First-principles data

Formula; Symmetry; Case; Theory; Result; measured
PdMgBi2O6; P21/c, no. 14; at T = 300 K; r2SCAN; "median phonon MFP for thermal transport 44 nm; median group velocity of heat-carrying phonons 2.3 km/s; median relaxation time of heat-carrying phonons 17 ps"; -
Sc3NiC4; Immm; -; r2SCAN; "vibrational free energy at 50 K 76 meV atom⁻¹; vibrational free energy at 100 K 75 meV atom⁻¹; vibrational free energy at 200 K 70 meV atom⁻¹; vibrational free energy at 298 K 57 meV atom⁻¹; vibrational free energy at 600 K -16 meV atom⁻¹; vibrational free energy at 1000 K -167 meV atom⁻¹"; -
TiZrN; Pmmn, no. 59; -; r2SCAN; "resistivity ρ_a at T = 300 K 29 μΩ-cm; ρ_b(300 K) 44 μΩ-cm; c-axis resistivity at 300 K 64 μΩ-cm"; -
PdRb2Te2; Immm, no. 71; at T = 300 K; r2SCAN+rVV10; "median heat-carrier speed in the least thermally conductive direction 1.3 km/s; median heat-carrier lifetime in the least thermally conductive direction 12 ps"; -
Y3Fe5O12; Ia-3d; -; HSE06; "ε_inf 4.60; refractive index 2.15; Δn 0.000; normal-incidence reflectivity from ε_∞ 0.133; electronic polarisability 31.0 Å³ per formula unit"; electronic permittivity = 4.84 (garnet), refractive index = 2.168 (single crystal, at 3000 nm, minimum deviation)
MgAgYTe3; P21/m, no. 11; -; HSE06 + spin-orbit coupling; "σ/τ in the direction of maximum conductivity at zero doping and T = 600 K 0.0012 ×10¹⁸ per Ω m s; σ/τ in the direction of maximum conductivity at zero doping and T = 900 K 0.042 ×10¹⁸ per Ω m s; undoped σ/τ along the second-best conducting axis at 600 K 0.00087 ×10¹⁸ per Ω m s; undoped σ/τ along the second-best conducting axis at 900 K 0.026 ×10¹⁸ per Ω m s; σ_3/τ (undoped, 600 K) 0.00026 ×10¹⁸ per Ω m s; σ_3/τ (undoped, 900 K) 0.0084 ×10¹⁸ per Ω m s"; -
disodium cyanamide (Na2CN2); C2/m, no. 12; -; r2SCAN; highest infrared-active longitudinal optical mode frequency 2152 cm^-1; -
BaFe2(PO4)2; P1; -; r2SCAN+U and HSE06; highest infrared-active longitudinal optical mode frequency 1171 cm^-1; -
germanium monoxide (GeO); Pmn21, no. 31; -; r2SCAN + spin-orbit coupling; "intrinsic a-axis conductivity per unit relaxation time (σ_a/τ) at T = 600 K 4.2e-05 ×10¹⁸ per Ω m s; intrinsic a-axis conductivity per unit relaxation time (σ_a/τ) at T = 900 K 0.0045 ×10¹⁸ per Ω m s; conductivity-to-relaxation-time ratio (undoped, b direction, 600 K) 4e-05 ×10¹⁸ per Ω m s; conductivity-to-relaxation-time ratio (undoped, b direction, 900 K) 0.0042 ×10¹⁸ per Ω m s; c-axis electrical conductivity per relaxation time σ/τ of the undoped material at 600 K 6e-05 ×10¹⁸ per Ω m s; c-axis electrical conductivity per relaxation time σ/τ of the undoped material at 900 K 0.0065 ×10¹⁸ per Ω m s"; -
GaLiAs2O7; C2, no. 5; -; r2SCAN; "energy above the ground-state hull 0.0 meV atom⁻¹; cohesive energy per atom 4.41 eV/atom; ρ 4.52 g/cm3"; GaLiAs2O7 (monoclinic): density = 4.543 g/cm³ (X-ray density from lattice parameters)
Ti4GeSi7; I212121, no. 24; -; r2SCAN; "mean on-site force constant Φ_ii of Ti 229 N/m; mean on-site force constant Φ_ii of Ge 148 N/m; mean on-site force constant Φ_ii of Si 136 N/m"; -
ZnY2O4; C2/m, no. 12; at T = 300 K; r2SCAN; "wavenumber below which modes carry 50% of the heat in a polycrystal with 100 nm grains 155 cm^-1; wavenumber below which modes carry 90% of the heat in a polycrystal with 100 nm grains 381 cm^-1"; -